First-principles data

1. monoclinic NbScSr₄Se₈ [No. 12]: MACE-MPA-0 (machine-learned potential) average volume per atom 29 Å³ per atom
2. TaSe₂ (tantalum diselenide), 2D slab: DFT-PBEsol work function φ 5.4 eV
3. cubic Al₃Ni₂Ge [No. 227]: DFT-PBE average volume per atom 14 Å³ per atom
4. gamma-silicon nitride [No. 227]: DFT-PBE (remark: without LO-TO splitting) highest optical phonon frequency at Γ 936 cm⁻¹; vs lab value: Si3N4 (P63/m): highest zone-centre phonon 1047 cm⁻¹ (Raman)
5. tetragonal Na₃AsS₄ (sodium thioarsenate) [No. 114]: SevenNet-l3i5 (machine-learned potential) (remark: without LO-TO splitting) highest optical phonon frequency at Γ 383 cm⁻¹
6. orthorhombic ordered Si₀.₅Ge₀.₅O₂ [No. 65]: GW (G₀W₀@PBEsol) theoretical direct band gap 5.571 eV
7. rhombohedral HfBi₂PbO₆ [No. 155], 6 GPa: SevenNet-0 (machine-learned potential) average volume per atom 16 Å³ per atom
8. wurtzite SiGe [P63mc]: revPBE energy per atom referenced to the P3̄m1 structure 11.61 meV per atom
9. cubic AlF₃ (aluminum trifluoride) [No. 221], (001) in-plane biaxial strain of -2%: WC (remark: doubtful) directionally averaged hole effective mass (harmonic mean) 2.259 m_e
10. Zr2NbN3 [I4/mmm], +1.5% uniaxial strain along [001], other dimensions held: DFT-PBE average nearest-neighbor distance 2.245 Å, min. Nb–1NN distance 2.266 Å, first-shell Nb bond distance (max.) 2.332 Å
11. WAg [Cmmm]: DFT-PBEsol heat of formation 0.6 eV atom⁻¹
12. TiSiC2 [R3m]: r²SCAN+D3(BJ)-ATM directionally averaged hole effective mass (harmonic mean) 1.359 m_e